First-principles data

WNi$_3$P$_4$ (P6$_3$/mmc) | r2SCAN+rVV10 | V/N 13 Å³/atom
ordered Ga$_{0.5}$Al$_{1.5}$O$_3$ (R3) | DFT-r2SCAN | V/N 9 Å³/atom
Co$_3$Rh$_4$Pt (P$\bar{6}$m2) | DFT-r2SCAN | V/N 13 Å³/atom
LaTiSbS$_6$ (P2$_1$/c) | r2SCAN+rVV10 | V/N 24 Å³/atom
CaCrO$_2$ (P4/mmm) | r2SCAN+U | V/N 12 Å³/atom
Co$_2$B$_6$O$_9$F$_3$(NO$_3$) (R3) | r2SCAN+U+rVV10 | V/N 10 Å³/atom
Mg$_3$IrO$_5$ (P2$_1$/m), spin polarisation off | DFT-r2SCAN | V/N 10 Å³/atom
Ag$_2$Ge$_2$RuS$_5$ (P1) | r2SCAN+rVV10 | V/N 20 Å³/atom
Lu2In3P5 (Pm), no spin | r2SCAN+rVV10 | V/N 23 Å³/atom
YPdSb (P63mc) | DFT-r2SCAN | V/N 22 Å³/atom
Ti3VO5 (Cm) | DFT-r2SCAN | V/N 10 Å³/atom
TiNbNi$_2$ (Pm), spin polarisation off | DFT-r2SCAN | V/N 14 Å³/atom
CuAl$_2$PN$_4$ (Pnma) | DFT-r2SCAN | V/N 10 Å³/atom
InGaV2O6 (P21) | r2SCAN+U | V/N 11 Å³/atom
BiGaO$_2$ (P$\bar{1}$) | r2SCAN+rVV10 | V/N 17 Å³/atom
zinc-blende MnN (F-43m) | DFT-PBEsol | V/N 9 Å³/atom
Sc$_2$GaO$_4$ (P$\bar{3}$) | DFT-r2SCAN | V/N 12 Å³/atom
Mn$_2$Zn$_3$Sb$_4$ (P$\bar{4}$m2) | r2SCAN+rVV10 | V/N 22 Å³/atom
MgTa$_2$N$_4$ (P$\bar{3}$m1) | DFT-r2SCAN | V/N 13 Å³/atom
Nb2Cu2Si2Sb (Pmmn), no spin | r2SCAN+rVV10 | V/N 16 Å³/atom
MgAlSb (P$\bar{3}$m1) | r2SCAN+rVV10 | V/N 25 Å³/atom
Fe3TiO6 (P1) | r2SCAN+U | V/N 10 Å³/atom
GaGeF7 (P-1) | r2SCAN+rVV10 | V/N 11 Å³/atom
RbLiCu2Cl4 (I222) | r2SCAN+rVV10 | V/N 24 Å³/atom
InZrTaN4 (Pnma) | DFT-r2SCAN | V/N 12 Å³/atom
Sc$_3$VO$_6$ (R$\bar{3}$) | r2SCAN+U | V/N 12 Å³/atom
boron thiophosphate (I$\bar{4}$) | DFT-r2SCAN | V/N 19 Å³/atom [measured: BPS4 (I222): volume 22.15 Å³/atom (diffraction)]
Ba3Zr2O6 (I4/mmm) | DFT-r2SCAN | V/N 18 Å³/atom
Au2ScRuO6 (Amm2) | DFT-r2SCAN | V/N 13 Å³/atom
Cr$_2$MnAs$_2$ (P4/nmm) | r2SCAN+rVV10 | V/N 16 Å³/atom
W$_4$Ge$_3$ (P6$_3$/mmc) | DFT-r2SCAN | V/N 16 Å³/atom
Mn$_2$CoSi$_3$ (P2$_1$2$_1$2$_1$) | DFT-r2SCAN | V/N 11 Å³/atom